First-principles data

MACE-MPA-0 (machine-learned potential) run on CsCl-type ZrRh finished: ΔEf = -0.76 eV per atom
PET-OMat-S (machine-learned potential) run on ordered Ta0.5Nb0.5As0.5P0.5 (Imm2, #44), ε_[010] = +1.6%, uniaxial finished: cell volume per atom = 16.9 Å³ per atom
LDA run on ScB2N3 (Cmcm, #63) (remark: doubtful: it includes the strain energy of another functional's geometry) finished: ΔEf = -1.18 eV per atom
r2SCAN run on Al5CuMo2 (P4/mmm, #123) finished: calculated Eg = 0.00 eV
PBE run on InAu2 (P63/mmc, #194), 2.5 GPa (remark: doubtful) finished: cell parameter along the c axis = 5.773 Å
PBEsol run on VTi3O8 (C222, #21), ε_[100] = -1%, uniaxial (remark: doubtful) finished: electronic density of states near the Fermi level (within about 0.4 eV) = 0.281 states/eV per atom, spin polarisation near the Fermi level = 87.07 %
PBE+D3 run on InBNP (P3m1, #156), (0001) in-plane biaxial strain of -2.4%, no out-of-plane cell relaxation finished: calculated Eg = 0.00 eV
PBE run on Ti2SrSnO6 (Fm-3m, #225) (remark: doubtful: it includes the strain energy of another functional's geometry) finished: ΔEf = -2.65 eV per atom
PET-OMat-S (machine-learned potential) run on SnPbSTe (R3m, #160) finished: cell volume per atom = 30.0 Å³ per atom
PW91 run on hexagonal tungsten silicide (P6222, #180), (0001) plane strained biaxially by +1.6% finished: cell volume per atom = 14.0 Å³ per atom [measured: unstrained WSi2 (I4/mmm): volume 13.48 Å³/atom (diffraction)]
PBE run on LaYAl2O6 (I-42m) (remark: doubtful: it includes the strain energy of another functional's geometry) finished: ΔEf = -3.23 eV per atom
HSE06@PBE run on Ga4NPAs2 (Aem2, #39) finished: calculated Eg = 1.21 eV
r2SCAN run on Sr2MnSeO6 (C2/m) finished: calculated Eg sampled on the k-grid (possibly larger than the full-zone gap, set to 0 when less than 0.1 eV) = 0.16 eV
LDA run on rock-salt baria (Fm-3m, #225) finished: cell volume per atom = 20.6 Å³ per atom
PBEsol run on InBi (indium monobismuthide) (P4/mmm, #123) finished: electronic density of states near the Fermi level (within about 0.2 eV) = 0.530 states/eV per atom, mean Fermi velocity ⟨vF⟩ = 9.794 10⁵ m/s
PBEsol run on Al2LaN3 (P-3m1, #164) finished: electronic density of states near the Fermi level (within about 0.2 eV) = 0.253 states/eV per atom, Hill-averaged shear modulus GH = 72.27 GPa, Young's modulus (Voigt–Reuss–Hill average) = 190.0 GPa, single-crystal elastic constant C11 = 239.9 GPa, single-crystal elastic constant C12 = 110.8 GPa, single-crystal elastic constant C13 = 108.8 GPa
SevenNet-0 (machine-learned potential) run on GaIn6N7 (R3m, #160) finished: ΔEf = 0.00 eV per atom
PET-OMAD-S (machine-learned potential) run on ordered Ba0.5Sr0.5TiO3 (Amm2, #38) finished: cell volume per atom = 12.3 Å³ per atom
PBEsol run on Sn2InCuAg4 (Pm, #6), (010) in-plane biaxial strain of -3%, no out-of-plane cell relaxation finished: calculated Eg = 0.00 eV
LDA (VWN) run on WS2 (P63/mmc), +1% uniaxial strain along [11-20] finished: calculated smallest valence-to-conduction band gap at the same k-point = 1.753 eV [measured: unstrained WS2 (P63/mmc): smallest direct gap 1.97 eV (spectroscopic ellipsometry)]
PBE run on KGdCr2O6 (P4/mmm), -4.5% biaxial strain in the (001) plane, other dimensions held finished: net magnetic moment μ = 1.10 μ_B/atom
PBE run on NbC (columbium carbide) (P63/mmc, #194) finished: electronic density of states near the Fermi level (within about 0.2 eV) = 0.474 states/eV per atom
AM05 run on W2CsS6 (Fd-3m, #227) finished: electronic density of states near the Fermi level (within about 0.4 eV) = 0.477 states/eV per atom
LDA run on MnP-type tungsten monophosphide, uniaxial strain ∥ [100]: +1%, transverse dimensions constant finished: electronic density of states near the Fermi level (within about 0.2 eV) = 0.436 states/eV per atom
revTPSS run on In2AgNi (P2/m, #10) finished: electronic density of states near the Fermi level (within about 0.4 eV) = 0.377 states/eV per atom
PBEsol run on ordered LiTa0.5Nb0.5O3 (Amm2, #38), (100) plane strained biaxially by +0.75% finished: E_strain = 0.320 meV atom⁻¹, average in-plane normal stress (+ tensile, − compressive) = 0.806 GPa
PET-OMAD-S (machine-learned potential) run on WGeSi (Cmcm, #63), ε_[100] = +0.8%, uniaxial finished: E_strain = 1.098 meV atom⁻¹, uniaxial stress (tension positive) = 3.087 GPa
PBE run on Mg2Zn3O5 (Immm), at 4 GPa finished: cell volume per atom = 10.8 Å³ per atom
r2SCAN+D3(BJ) run on MoSTe (R3m, #160) finished: calculated smallest valence-to-conduction band gap at the same k-point = 1.472 eV
LAK run on Sb (Fm-3m) finished: cell volume per atom = 29.2 Å³ per atom [measured: volume 24.49 Å³/atom (diffraction)]
LAK run on Sc2TaNbO8 (P2) (remark: doubtful) finished: directionally averaged hole effective mass (harmonic mean) = 2.578 mₑ
PET-OMAD-S (machine-learned potential) run on SnHfLaNaO6 (I-4, #82), ε_[110] = +1.6%, uniaxial finished: cell volume per atom = 13.2 Å³ per atom